crystal  symmetry  system  method  remark  result  experimental value
AlTe  Fm-3m  -0.75% uniaxial strain along [001]  PBEsol  -  D(E) averaged from about 0.2 eV below to about 0.2 eV above E$_{F}$ 0.435 states/eV per atom; Fermi-surface average of v$_{F}$ 10.01 10⁵ m/s; E(ε) − E(0) 0.425 meV per atom; uniaxial normal stress (compression negative) -0.783 GPa  -
SrTa2O6  P-31m  -  PET-OMAD-S (machine-learned potential)  -  G$_{Hill}$ 42.72 GPa; polycrystalline Young's modulus (Hill) 111.9 GPa; elastic stiffness c11 233.7 GPa; elastic stiffness c12 123.5 GPa; elastic stiffness c13 53.43 GPa; elastic stiffness c33 92.29 GPa  -
Pt$_{5}$Au  P4/mmm  -  LDA  -  D(E) averaged from about 0.2 eV below to about 0.2 eV above E$_{F}$ 1.466 states/eV per atom  -
TaNb$_{3}$CN  Imm2  -  PET-OMAD-S (machine-learned potential)  -  volume per atom 14 Å³ per atom  -
InBSb$_{2}$  P$\bar{4}$m2  uniaxial [001] strain of -0.8%  PBEsol  -  volume per atom 25 Å³ per atom  -
ZnSnTe$_{2}$  R$\bar{3}$m  -  WC  -  D(E) averaged from about 0.2 eV below to about 0.2 eV above E$_{F}$ 0.212 states/eV per atom  -
LuGeS  P4/nmm  -  r²SCAN+SOC  -  volume per atom 20 Å³ per atom  -
MgMoN2  P63/mmc  +0.8% uniaxial strain along [11-20]  DD-r²SCANH  -  calculated minimum direct band gap 2.182 eV  -
KTaO$_{3}$  Pm$\bar{3}$m  biaxially strained by -0.75% in the (110) plane  rVV10  -  volume per atom 13 Å³ per atom  unstrained KTaO3 (Pm-3m): volume = 12.69 Å³/atom (298 K, diffraction)
w-BN  P63mc  -4.5% uniaxial strain along [11-20]  r2SCAN  without LO-TO splitting  highest phonon wavenumber at q = 0 (without LO–TO splitting) 1173 cm⁻¹  unstrained BN (hexagonal layered (h-BN), P63/mmc): highest zone-centre phonon = 1365 cm⁻¹ (powder, Raman spectroscopy)
cubic HgTe  F$\bar{4}$3m  under an applied pressure of 2 GPa  WC  -  volume per atom 33 Å³ per atom  HgTe (F-43m) at ambient pressure: volume = 33.50 Å³/atom (diffraction)
V$_{2}$GaC MAX phase  -  uniaxial [11$\bar{2}$0] strain of +1.2%  r²SCAN+SOC  -  D(E) averaged from about 0.2 eV below to about 0.2 eV above E$_{F}$ 0.564 states/eV per atom; E(ε) − E(0) 1.520 meV per atom; uniaxial normal stress (compression negative) 3.469 GPa  -